First-principles data

| formula | space group | system | experiment | functional | remark | result |
|---|---|---|---|---|---|---|
| Co7PtPd6 | P4/mmm, no. 123 | under an applied pressure of 8 GPa | - | PBEsol | - | magnetic moment per atom 1.08 μB/atom |
| LuYNi2In | Amm2, no. 38 | +3% equibiaxial strain in (100), other strain components zero | - | PBEsol | - | density of states N(E) averaged over approximately E_F ± 0.2 eV 0.567 states/eV per atom; strain energy per atom 20.88 meV per atom; mean in-plane normal stress in the tension-positive convention 5.446 GPa |
| strontium manganite | I4/mcm, no. 140 | - | SrMnO3 (Pm-3m): ordered moment = 2.6 μB (for Mn, 77 K, neutron diffraction) | RPBE | - | maximum atom-resolved spin moment 2.466 Bohr magnetons |
| Sr2RuNbO6 | I4/m | -2% uniaxial strain along [110] | - | MACE-MPA-0 (machine-learned potential) | - | atomic volume 13.0 Å^3/atom |
| K2PtC2 | P-3m1, no. 164 | - | - | PBE | - | atomic volume 24.6 Å^3/atom |
| Li3PS2Se2 | Fmm2, no. 42 | [001] axis strained uniaxially by -1.5% | - | HSE06@PBE | doubtful: the step to a band edge, which was taken from another method's bands, may not hold here | calculated band gap 2.76 eV |
| CoAg2Cu | P2/m, no. 10 | - | - | EAM (force field) | - | Voigt–Reuss–Hill shear modulus 42.83 GPa; aggregate Young's modulus Y (VRH) 116.2 GPa; isotropic Poisson ratio (VRH) 0.357; polycrystalline longitudinal sound velocity 4.472 km/s; isotropic aggregate V_S 2.110 km/s; Debye temperature Θ_D from the average sound velocity 289.3 K |
| RuFe2Pt | P4/mmm, no. 123 | +1% (001) biaxial strain | - | PET-OMat-S (machine-learned potential) | - | atomic volume 13.3 Å^3/atom |
| beta-Sn3N4 | P63/m | - | Sn3N4 (γ, spinel, Fd-3m): band gap = 1.55 eV | r²SCAN | - | calculated smallest valence-to-conduction band gap at the same k-point 0.554 eV |
| TiMo3S8 | Imm2, no. 44 | - | - | PBE+D3(BJ) | - | enthalpy of formation -1.04 eV atom⁻¹ |
| CdRuPBi | R3m, no. 160 | - | - | PBE | - | D_calc 8.525 g/cm^3; mean nearest-neighbor separation 2.648 Å; a-axis length 3.556 Å; lattice parameter c 24.20 Å; average distance from the Bi site to its first coordination shell 3.174 Å |
| Ni4P3S5 | R3, no. 146 | - | - | r²SCAN | - | D_calc 4.748 g/cm^3; mean nearest-neighbor separation 2.166 Å; a-axis length 7.893 Å; lattice parameter c 9.491 Å; mean distance d_avg of the 4 nearest atoms from the P site 2.249 Å |